DFT results

| formula | space group | case | method | remark | result | measured |
|---|---|---|---|---|---|---|
| K₂SrSnS₄ | I4̄2m, #121 | - | PBEsol | without LO-TO splitting | highest-frequency Γ mode without LO–TO splitting 323 cm⁻¹ | - |
| delafossite YCuO2 | R-3m | +2.4% biaxial strain in the (0001) plane | PET-OMAD-S+D3(BJ) (machine-learned potential) | - | orientation-averaged phonon thermal conductivity at 300 K 16.08 W m-1 K-1; κ_L perpendicular to c at 300 K 14.82 W m-1 K-1; κ_ph ∥ c at 300 K 18.60 W m-1 K-1; orientation-averaged phonon thermal conductivity at 300 K for isotopically pure material 16.22 W m-1 K-1 | - |
| In₂SSe₂ | C2/m, #12 | - | r2SCAN | - | lowest zone-center optical phonon frequency (negative if imaginary) 34.97 cm⁻¹; orientation-averaged phonon thermal conductivity at 300 K 0.646 W m-1 K-1; orientation-averaged phonon thermal conductivity at 300 K for isotopically pure material 0.647 W m-1 K-1 | - |
| CaF2-type cobalt disilicide | - | -3% uniaxial strain along [111] | PBEsol+DMFT | - | largest long-lived d-shell local moment in the paramagnetic state 0.054 Bohr magnetons; largest instantaneous d-shell moment m_inst 1.267 Bohr magnetons; mass enhancement m*/m 1.102 | - |
| CaPb2Br6 | C2/m | - | vdW-DF-C09 | - | bulk modulus K 26 GPa | - |
| SrCdAg5 | I-4m2 | - | r²SCAN+D3(BJ)-ATM | doubtful | electronic density of states near the Fermi level (within about 0.2 eV) 0.389 states/eV per atom | - |
| Ba₃Y₄O₉ | R3̄, #148 | - | evGW0@r²SCAN | - | computed direct gap E_g,dir 4.990 eV | Ba3Y4O9 (R3): band gap = 5.59 eV (powder, diffuse reflectance) |
| K₃EuBi₂S₆ | C2/m, #12 | - | PBEsol | - | K-site bond length averaged over the 6 nearest neighbours 3.171 Å | - |
| Hf₂ScN | P6₃/mmc, #194 | -1.2% uniaxial strain along [11-20] | r²SCAN+SOC | - | computed E_gap 0.00 eV | - |
| ordered ZnTe₀.₅Se₀.₅ | Cm, #8 | - | HSE12 | - | bulk modulus K 37 GPa | - |
| PtCu₂Al | Pmm2, #25 | - | PBEsol | - | average volume per atom 12.9 Å^3/atom | - |
| MgIn₂HfO₆ | R3, #146 | - | PBEsol | - | polycrystalline shear modulus in the Voigt-Reuss-Hill approximation 68.73 GPa; Young's modulus (Voigt–Reuss–Hill average) 180.3 GPa; second-order elastic constant C11 277.7 GPa; second-order elastic constant C12 136.3 GPa; second-order elastic constant C13 101.2 GPa | - |
| wurtzite boron monophosphide | - | +1.6% uniaxial strain along [0001] | PET-OMAD-S+D3(BJ) (machine-learned potential) | - | strain energy per atom 3.842 meV atom⁻¹; uniaxial stress (+ tensile, − compressive) 6.556 GPa | - |
| InGa4As2Sb3 | R3m | +1.5% uniaxial strain along [0001] | r2SCAN | - | average volume per atom 27.8 Å^3/atom | - |
| TiW | I4/mmm, #139 | - | SG4 | - | electronic density of states near the Fermi level (within about 0.2 eV) 1.409 states/eV per atom | - |
| Pb2Sb2O7 | C2/m | - | SOGGA | - | Debye temperature from elastic constants 163.7 K | - |
| MgO₄ | P2/m, #10 | - | r²SCAN+D3(BJ) | without LO-TO splitting | highest-frequency Γ mode without LO–TO splitting 1563 cm⁻¹ | - |
| AgAlSeS | I2₁2₁2₁, #24 | - | vdW-DF-cx | - | average volume per atom 22.9 Å^3/atom | - |
| Ti₆Nb₃Ni₂Pd | Cmmm, #65 | - | optB88-vdW | - | electronic density of states near the Fermi level (within about 0.4 eV) 1.128 states/eV per atom | - |
| La₂O₂Te (lanthanum oxytelluride) | I4/mmm, #139 | - | PBEsol | - | polycrystalline shear modulus in the Voigt-Reuss-Hill approximation 36.88 GPa; Young's modulus (Voigt–Reuss–Hill average) 94.85 GPa; second-order elastic constant C11 158.2 GPa; second-order elastic constant C12 41.46 GPa; second-order elastic constant C13 42.97 GPa | - |
| AuAlS2 | Pccm | - | LDA (VWN) | doubtful: it includes the strain energy of another functional's geometry | ΔE (vs. R3̄m phase) 84.16 meV atom⁻¹ | - |
| ordered Ni₃Te₁.₅Se₀.₅ | R3, #146 | - | PBEsol | - | E_form -0.21 eV/atom | - |
| VNbC₂ | P6̄m2, #187 | - | LDA | - | average volume per atom 11.5 Å^3/atom | - |
| BaPtSi₃ | I4mm, #107 | - | MACE-MPA-0 (machine-learned potential) | - | E_form -0.60 eV/atom | - |